DFT results

* TiRuBr6 [P-31m], +1% biaxial strain in the (0001) plane: r²SCAN+rVV10 computed smallest direct gap 0.871 eV
* AgHBr2 [No. 140]: DD-RSH-CAM computed smallest direct gap 3.597 eV
* HfAg2TeO6 [No. 146]: HSE06 computed smallest direct gap 2.556 eV, median energy of the optical transitions 10.48 eV
* TlSnAgS3 [No. 63], -0.8% biaxial strain parallel to (001): r²SCAN computed smallest direct gap 0.652 eV
* Mg3Cd3Se2Te4 [No. 8]: HSE12s computed smallest direct gap 2.268 eV
* C2H6Zn [P21/c]: HSE06+D3 computed smallest direct gap 5.667 eV
* Cs2UO4 [I4/mmm], +1.5% biaxial strain in the (001) plane: HSE06 computed smallest direct gap 3.788 eV
* Ca6SO2Br6 [P-31m]: r²SCAN+D3(BJ) computed smallest direct gap 4.158 eV
* C3H6N8 [No. 2], +2% equibiaxial strain in (001), other strain components zero: HISS computed smallest direct gap 5.973 eV
* Zn2Mg4Ba3Sb6 [No. 157], uniaxially strained by -2.4% along [11-20], zero transverse strain: PBEsol computed smallest direct gap 0.637 eV
* YBr3 [No. 148]: rVV10 computed smallest direct gap 3.794 eV
* NiSrP6 [No. 12]: HSE06 computed smallest direct gap 0.917 eV
* ordered Mg0.5Zn0.5Te [No. 31]: DD-RSH-CAM computed smallest direct gap 2.886 eV
* ordered Sn0.25Ge0.75S0.5Te0.25Se0.25 [No. 8], at 1 GPa: HSE06 computed smallest direct gap 0.270 eV
* GeClI [No. 62], at the lattice parameters of SnClI: HSE06@PBE computed smallest direct gap 2.960 eV
* SOI2 [P21/m]: PBEsol+D3(BJ) computed smallest direct gap 1.205 eV
* Hg2PdRb2Cl8 [No. 12]: SCAN+rVV10 computed smallest direct gap 2.194 eV
* ordered Cu2CaSi0.5Ge0.5S4 [No. 38]: PBEsol computed smallest direct gap 1.288 eV
* Hg5Mg2S5Se2 [No. 8]: HSE06 computed smallest direct gap 0.920 eV, median energy of the optical transitions 4.712 eV
* Pb4CdSe5 [No. 139], +2% biaxial strain parallel to (110): HSE06 computed smallest direct gap 1.199 eV, hole mass (harmonic mean over directions) 0.220 m_e, energy relative to the unstrained cell 7.245 meV/atom, mean in-plane stress, positive in tension 1.847 GPa
* CdFe2O4 [Imma]: HSE06 computed smallest direct gap 2.592 eV, shear modulus (Hill average) 66.11 GPa, Young's modulus (Hill average) 176.4 GPa, largest spin moment on one atom 4.123 μB, Poisson's ratio (Hill average) 0.334, longitudinal speed of sound in a polycrystal 6.726 km/s; vs experimental value: CdFe2O4 (alloy, Fd-3m): smallest direct gap = 2.1 eV (film, 130 nm, optical absorption)
* C30H32N2O2 [No. 2], at 4 GPa: LDA computed smallest direct gap 0.745 eV
* Ga2S2Te [I41md], -2% biaxial strain in the (110) plane: HSE06 computed smallest direct gap 3.039 eV
* Sr3Sb2O8 [No. 166], +2% biaxial strain parallel to (0001): TM computed smallest direct gap 2.835 eV